Computed values

In experiments on CaLiN (Pnma), the formation enthalpy is -217 kJ/mol (powder, high-temperature oxide melt drop solution calorimetry).
Q: What does DFT-LDA give for CaLiN (P4_2/mmc)?
A: The formation enthalpy is -1.09 eV atom⁻¹.

Q: What does DFT (PBEsol) give for AlIn3P2Sb2 (Pmm2) (constrained to the In3AlAs2Sb2 lattice) (remark: without LO-TO splitting)?
A: The ω_max(Γ) is 332 cm^-1.

Task: estimate the DFT (r2SCAN) result for Ba2H2O2ClBr (P3m1) (remark: without LO-TO splitting).
Answer: ω_max(Γ) 3766 cm^-1

Task: estimate the r²SCAN+D4 result for ThAgLiTl2O4 (Cm).
Answer: volume per atom 19.1 A^3/atom

Task: estimate the rMS-RPBEl result for IrMoZrTi (F-43m).
Answer: N(E) within ~0.2 eV of EF 0.820 states/eV per atom and average band velocity magnitude at EF 3.731 10⁵ m/s

Task: estimate the DFT (PBEsol) result for GaIn3AsSb3 (Pm).
Answer: minimum optical phonon frequency ω_min at the Γ point (imaginary modes negative) 28.24 cm^-1

Q: What does DFT (PBEsol) give for ZrLi2K2Te4 (C222)?
A: The formation enthalpy is -0.97 eV atom⁻¹.

Task: estimate the SevenNet-l3i5 (machine-learned potential) result for Fe2SrO6 (P-31m) (remark: not the ground state).
Answer: bulk modulus K 82 GPa

Q: What does DFT (PBEsol) give for GaKGeSe2S2 (C2)?
A: The bulk modulus K is 20 GPa.

Task: estimate the DFT (PBEsol) result for Ga7P5Sb2 (R3m) (constrained to the In7P5Sb2 lattice) (remark: without LO-TO splitting).
Answer: ω_max(Γ) 278 cm^-1

Q: What does PET-MAD-S 1.6 (machine-learned potential) give for Ga2In2N3Sb (Amm2)?
A: The formation enthalpy is 0.07 eV atom⁻¹.

Task: estimate the rSCAN result for CuRuZrMg (P4mm) (remark: doubtful).
Answer: N(E) within ~0.2 eV of EF 0.644 states/eV per atom and average band velocity magnitude at EF 3.412 10⁵ m/s

Q: What does TPSSh give for Rb2VMnF6 (Fm-3m)?
A: The calculated band gap Eg is 2.77 eV.

Task: estimate the SCAN result for Au2Pd3Sr (P6/mmm) (remark: doubtful: it includes the strain energy of another functional's geometry).
Answer: formation enthalpy -0.55 eV atom⁻¹

Q: What does DFT (r2SCAN) give for Cu2MgBa (R-3m)?
A: The minimum optical phonon frequency ω_min at the Γ point (imaginary modes negative) is 58.65 cm^-1.

Q: What does WC give for RhMoTiTa (P4mm)?
A: The N(E) within ~0.2 eV of EF is 0.560 states/eV per atom and the average band velocity magnitude at EF is 3.050 10⁵ m/s.

Q: What does hybrid DFT (HSE06) give for VCdCu2S2Se2 (Fmm2)?
A: The volume per atom is 21.5 A^3/atom.

Task: estimate the DFT (PBEsol) result for ordered SrAl0.5In1.5 (Cm).
Answer: minimum optical phonon frequency ω_min at the Γ point (imaginary modes negative) 66.88 cm^-1, EPC constant λ 0.293 and electron MFP at 300 K 9.963 nm

Task: estimate the DFT (r2SCAN) result for In4N3As (Pm) (constrained to the In4N3P lattice).
Answer: minimum optical phonon frequency ω_min at the Γ point (imaginary modes negative) 46.20 cm^-1

Task: estimate the DFT (r2SCAN) result for ReB2-type osmium diboride.
Answer: product of resistivity and electron mean free path along the c direction 10.86 10⁻¹⁶ Ω m²

Task: estimate the r²SCAN+D3(BJ) result for NbZr2Te2 (I4/mmm).
Answer: formation enthalpy -0.77 eV atom⁻¹

Task: estimate the vdW-DF-cx result for In2AsPSe6Te2 (P1).
Answer: harmonic mean of the directional hole effective masses 0.217 m_e

Task: estimate the DFT (PBEsol) result for Au4Cr (C2/m) (+4.5% isotropic strain within the (001) plane).
Answer: volume per atom 17.0 A^3/atom

Task: estimate the r²SCAN+D3(BJ) result for TiZr3P2Te4 (Pm).
Answer: ⟨d⟩ from the Te site to its 3 NNs 2.868 Å

Task: estimate the DFT (PBEsol) result for PdTi2Zr (P4/mmm).
Answer: resistivity ρ at 300 K 33.8 μΩ-cm

Task: estimate the optB86b-vdW result for ScCo2Sn (Fm-3m) (at 20 GPa).
Answer: minimum optical phonon frequency ω_min at the Γ point (imaginary modes negative) 225.1 cm^-1

Task: estimate the PET-OMat-S (machine-learned potential) result for Cu2LiSbS4 (I-4).
Answer: bulk modulus K 53 GPa

Task: estimate the HSE06+D3 result for AlSF (P3m1).
Answer: volume per atom 19.3 A^3/atom

Task: estimate the DFT (PBEsol) result for Ag2Pd6B (Fm-3m).
Answer: volume per atom 14.3 A^3/atom

Q: What does PET-OMAD-S+D3(BJ) (machine-learned potential) give for Cd5S3Te2 (I-4m2) (-0.75% uniaxial strain along [001])?
A: The minimum optical phonon frequency ω_min at the Γ point (imaginary modes negative) is 24.70 cm^-1.

Q: What does HSEsol give for L12 TiPd3 (Pm-3m) (remark: without LO-TO splitting)?
A: The ω_max(Γ) is 227 cm^-1.

Task: estimate the r²SCAN+SOC result for InAu2Pt (I-4m2).
Answer: formation enthalpy -0.21 eV atom⁻¹